hybrid DFT (HSE06) run on V4SiS8 (F-43m), on the lattice of V4SiSe8 finished: calculated bandgap energy = 0.0 eV
hybrid DFT (HSE06) run on BaZrO3 (I4/mcm), +1.5% shear deformation between [110] and [001] finished: calculated bandgap energy = 4.7 eV [experimental value: unstrained BaZrO3 (cubic perovskite, Pm-3m): band gap 5.3 eV]
DFT (PBEsol) run on Cu2GaScTe4 (I-4) finished: calculated bandgap energy = 0.7 eV
hybrid DFT (HSE06) run on HfIrCu (Cmcm), biaxial ε_∥ = -1.5%, (010) plane finished: calculated bandgap energy = 0.0 eV
RS-DDH run on SrSn2Te3 (C2/m) finished: calculated bandgap energy = 0.9 eV
AM05 run on Au3Ni (P6_3/mmc) finished: calculated bandgap energy = 0.0 eV
MS1 run on ordered Cs0.75Rb0.25I (Cmmm), at the lattice parameters of Cs3RbBr4 finished: calculated bandgap energy = 4.8 eV
r²SCAN+rVV10 run on Zr2TiSe3Te3 (P3m1) finished: calculated bandgap energy = 0.0 eV
hybrid DFT (HSE06) run on BaSrZr2O6 (R3) finished: calculated bandgap energy = 6.2 eV
HSE12s+SOC run on LaNiCu2 (R-3m) finished: calculated bandgap energy = 0.0 eV
RS-DDH run on CsRbLi2Hg2Se4 (Cmm2) finished: calculated bandgap energy = 3.4 eV
DFT (PBEsol) run on Sr2PdH4 (I4/mmm), at the lattice parameters of Ba2PdH4 finished: calculated bandgap energy = 0.9 eV
HISS run on InGa3N3As (Cm) (remark: doubtful) finished: calculated bandgap energy = 0.3 eV
r²SCAN+D3(BJ)-ATM run on Mg4Cd2Te3S3 (P1) finished: calculated bandgap energy = 2.2 eV
DFT (r2SCAN) run on ordered Sn0.4Si0.3Ge0.3 (Cm) finished: calculated bandgap energy = 0.2 eV
DFT (r2SCAN) run on W3TiC2Si2 (P3m1) finished: calculated bandgap energy = 0.0 eV
DFT (r2SCAN) run on Ba2Rh2Si3Ge3 (C2) finished: calculated bandgap energy = 0.0 eV
hybrid DFT (HSE06) run on ScVO4 (Cmcm) finished: calculated bandgap energy = 4.6 eV [experimental value: ScVO4 (I41/amd): optical gap 3.49 eV (77 K, lowest band of the luminescence excitation spectrum)]
DD-RSH-CAM run on Ag2PbI4 (C2/m) finished: calculated bandgap energy = 3.7 eV
revM11 run on MnZn3Te4 (P-42m), biaxial ε_∥ = -1.6%, (110) plane finished: calculated bandgap energy = 6.5 eV
DFT (r2SCAN) run on CaCN2 (R-3m) finished: calculated bandgap energy = 4.0 eV
DD-r²SCANH run on CdHgZn2S4 (Cm), at a pressure of 6 GPa finished: calculated bandgap energy = 2.6 eV
DFT (PBEsol) run on LaPdMnGe2 (I-4m2), at a pressure of 20 GPa finished: calculated bandgap energy = 0.0 eV
PBE0 run on chalcopyrite CuGaS2 finished: calculated bandgap energy = 2.8 eV [experimental value: band gap 2.43 eV (chalcopyrite, direct)]
DFT (r2SCAN) run on FeB-type TiSi (Pnma), -1% biaxial strain in the (001) plane finished: calculated bandgap energy = 0.0 eV [experimental value: unstrained TiSi (Pnma): band gap 0 eV (metallic, no gap)]
hybrid DFT (HSE06) run on InN, +5.4% shear deformation between [1-100] and [11-20] finished: calculated bandgap energy = 0.6 eV [experimental value: unstrained InN (P63mc): band gap 0.7 eV (photoluminescence)]
hybrid DFT (HSE06) run on BeS (P42/mnm), +1% uniaxial strain along [001] finished: calculated bandgap energy = 4.4 eV [experimental value: unstrained BeS (F-43m): band gap 5.5 eV]
TM run on YCo3B2 (P6/mmm), at a pressure of 10 GPa finished: calculated bandgap energy = 0.0 eV [experimental value: YCo3B2 (P6/mmm) at ambient pressure: band gap 0 eV (a metal, no gap)]
DFT (r2SCAN) run on Zn2SnSiN4 (I-4) finished: calculated bandgap energy = 1.8 eV
DFT (PBEsol) run on Ag8B3C (Pm-3m) finished: calculated bandgap energy = 0.0 eV
DFT (LDA) run on ordered Mg0.6Zn0.4Te (I-4m2) finished: calculated bandgap energy = 1.5 eV
HSE03 run on Nb3TiC2Ge2 (P3m1) finished: calculated bandgap energy = 0.0 eV